When EuMnSbF in Pmmn (at 1.5 GPa) is calculated with SOGGA11-X, the calculated lowest direct band-gap energy E_dir is 2.839 eV and the maximum local spin moment is 6.755 μB.
When NaCl-type calcium selenide (uniaxially strained by +1.5% along [111]) is calculated with HSE, the calculated lowest direct band-gap energy E_dir is 4.021 eV. Experiment gives unstrained CaSe (Fm-3m) a smallest direct gap of 4.9 eV.
We ran GW (G₀W₀@PBEsol) on W2Se3Te in P3m1 and found that its calculated lowest direct band-gap energy E_dir is 1.509 eV.
When Cd5SeTe4 in R3m (under biaxial strain of -3% in the (0001) plane) is calculated with HSE, the calculated lowest direct band-gap energy E_dir is 1.156 eV, the energy relative to the unstrained structure is 14.82 meV/atom and the mean biaxial stress (tension positive) is -2.376 GPa. In the lab, unstrained Cd5SeTe4 (alloy, F-43m) shows a band gap of 1.43 eV (photoluminescence).
When CdSnSiO5 in C2/c (uniaxially strained by -2.4% along [001]) is calculated with GGA-PBEsol, the calculated lowest direct band-gap energy E_dir is 2.448 eV.
When InAl4Sb5 in Imm2 is calculated with HSE, the calculated lowest direct band-gap energy E_dir is 1.699 eV.
We ran HSE on KHg2InSe4 in I222 (+4.5% [100]/[010] shear strain) and found that its calculated lowest direct band-gap energy E_dir is 2.382 eV.
We ran r2SCAN+SOC on InAl4AsSb4 in R3m and found that its calculated lowest direct band-gap energy E_dir is 0.625 eV.